compound  symmetry  case  method  remark  result  observed
NaTl₄Br₃I₂  C2/m  -  GGA-PBEsol  -  lowest optical phonon at the zone centre (negative if imaginary) 19.66 cm⁻¹; mean electronic relative permittivity 5.152; long-wavelength refractive index (mean over directions) 2.270  -
CsNaSn₂Cl₆  R3  -  r²SCAN  -  hole mass (harmonic mean over directions) 1.128 m_e  -
TiAgIn  P63/mmc  -  HSE  -  calculated band gap 0.0 eV  -
Ga₄Al₃N₅AsP  Cm  -  r²SCAN  -  mean distance from P to its 4 nearest neighbours 2.317 Å; mean distance from As to its 4 nearest neighbours 2.383 Å  -
Ga₂Al₂Te₃S₃  Cm  -  MACE-MPA-0+D3(BJ) (machine-learned potential)  -  shear modulus (Hill average) 17.37 GPa; Young's modulus (Hill average) 44.37 GPa; highest zone-centre vibration of the computed cell 349.1 cm⁻¹; energy of mixing from GaAlS3 and GaAlTe3 in the Cmc21 structure 44.92 meV/atom; Poisson's ratio (Hill average) 0.277  -
Ti₃Mo₂Co  P4/mmm  -  EAM (force field)  -  lowest optical phonon at the zone centre (negative if imaginary) 118.1 cm⁻¹  -
zinc silicate-II  -  -  GGA-PBEsol  -  energy of formation -2.1 eV/atom  Zn2SiO4 (R-3): formation enthalpy -1636.7 kJ/mol (298 K)
YPdP  F-43m  -  r²SCAN  -  volume 20 Å³/atom  -
MgAgScTe₃  Cm  -  GGA-PBEsol  -  static permittivity 10  -
In2GaAlP4  I-4  -  PET-MAD-S 1.6 (machine-learned potential)  -  volume 23 Å³/atom  -
BaSrBiF  P4/nmm  -  PET-MAD-S 1.6 (machine-learned potential)  without LO-TO splitting  top optical phonon 207 cm-1  -
RhPtZnIn  Pmmm  -  PET-MAD-S 1.6 (machine-learned potential)  -  lowest optical phonon at the zone centre (negative if imaginary) 85.88 cm⁻¹  -
MgAsO3  R-3  -  SevenNet-0 (machine-learned potential)  -  bulk modulus 137 GPa  -
Ga₄InAs₅  I4̄m2  -  HSE  -  calculated smallest direct gap 0.981 eV  Ga0.8In0.2As (alloy, F-43m): band gap 1.13 eV (film, 300 K, direct, epitaxial single crystal on (100) GaAs, n = 1e17 to 1e18 cm-3, electroreflectance)
3C-SiC  F-43m  +4.5% biaxial strain in the (111) plane  GGA-PBEsol  without LO-TO splitting  top optical phonon 768 cm-1  unstrained SiC (3C (zinc blende), F-43m): highest zone-centre phonon 797.5 cm⁻¹ (292 K, FTIR reflectance)
Cd₅S₂Te₃  I4̄m2  -  r²SCAN  -  energy of formation -0.6 eV/atom  -